Calculated properties

Within PBE+D3(BJ), K2AuF4 (C2/m) (remark: doubtful: it includes the strain energy of another functional's geometry) is found to have an energy of formation of -1.94 eV/atom.
Within DFT (PBEsol), a two-dimensional (2D) nanosheet of GeCrTe3 is found to have an electron affinity of 4.69 eV.
yttrium titanium oxysulfide (I4/mmm) was studied in DFT (r2SCAN), where its volume equals 14.9 Å³/atom.
Sn3C2Ge (I-4m2) was studied in DFT (PBEsol), where its energy of formation equals 0.75 eV/atom.
Within DFT (PBEsol), LiAu2 (P6/mmm) is found to have a density of 13.08 g/cm³, a lattice constant a of 4.648 Å and a lattice constant c of 2.720 Å.
A sheet of NbSSe (-0.75% biaxial strain in its plane) was studied in DFT (PBE) (remark: without LO-TO splitting), where its top optical phonon equals 367 cm-1.
ordered Ga0.5Al0.5N (P3m1) (-1.5% isotropic strain within the (0001) plane) was studied in PET-MAD-S 1.6 (machine-learned potential), where its volume equals 10.7 Å³/atom.
Within DFT (PBE), Li2ZnCdP2 (P-4m2) (-2% uniaxial strain along [100]) (remark: without LO-TO splitting) is found to have a top optical phonon of 372 cm-1.
Within DFT (PBE), WTa3O8 (Cmmm) (+2% isotropic strain within the (001) plane) is found to have a lattice constant a of 7.190 Å, a lattice constant b of 7.226 Å, a lattice constant c of 5.608 Å, a density of 9.742 g/cm³, a mean distance to the nearest neighbour of 2.047 Å and a shortest distance from Ta to its first shell of neighbours of 2.055 Å.
Within WC, NbNi9Zn2 (P4/mmm) is found to have a net moment of 0.15 μB/atom.
tungsten(IV) sulfide (P6_3/mmc) (+3.6% isotropic strain within the (0001) plane) was studied in PET-OMat-S+D3(BJ) (machine-learned potential), where its volume equals 18.6 Å³/atom. Measurements on unstrained WS2 (P63/mmc) find a volume of 17.68 Å³/atom (diffraction).
Within DFT (PBEsol), FeCoPdCu (Pmmm) is found to have a net moment of 1.23 μB/atom.